First-principles data

formula	symmetry	measured	functional	shear modulus [GPa]	tensile modulus [GPa]	Poisson's coefficient ν	theoretical density [g/cm³]	K [GPa]	Ranganathan–Ostoja-Starzewski anisotropy index
C₁₄H₁₈CuMo₄N₁₀O₁₃	#2	-	r²SCAN+rVV10	14.1	36.8	0.31	2.70	29.0	1.8
SrYPd₄In₂ intermetallic	#187	-	DFT (r2SCAN)	29.8	78.5	0.32	7.95	67.9	0.27
La3Co2In4	P-6	-	DFT (r2SCAN)	30.7	78.9	0.29	7.41	61.8	1.6
Y₂CoAl₃ intermetallic	#194	-	DFT (r2SCAN)	60.2	147	0.22	4.66	86.9	0.02
magnesium iron aluminum oxide (MgFeAlO₄)	#91	-	r²SCAN+U	90.2	233	0.29	4.01	186	0.86
La₄TeSeS₂	#10	-	r²SCAN+rVV10	37.4	96.1	0.29	6.12	74.9	2.5
ScZrRuCu	P4mm	-	DFT (r2SCAN)	55.3	145	0.31	7.30	130	0.07
lanthanum gallium carbide (La₄GaC)	#36	-	DFT (r2SCAN)	14.2	37.9	0.34	6.18	37.8	4.5
La6Mg2ON	Fm-3m	-	r²SCAN+rVV10	36.3	90.5	0.25	5.61	59.6	0.01
cesium barium chromium fluoride (CsBa₂Cr₂F₁₁)	#139	-	r²SCAN+U	17.0	45.1	0.32	4.34	41.0	0.56
normal spinel magnesium orthotitanate	-	density 3.55 g/cm³ (inverse spinel), bulk modulus 166 GPa (cubic inverse spinel, powder, 300 K, high-pressure XRD)	DFT (r2SCAN)	88.6	226	0.27	3.62	167	0.14
BiMnS2Br	C2/m	-	DFT (r2SCAN)	25.4	63.2	0.25	5.71	40.4	0.37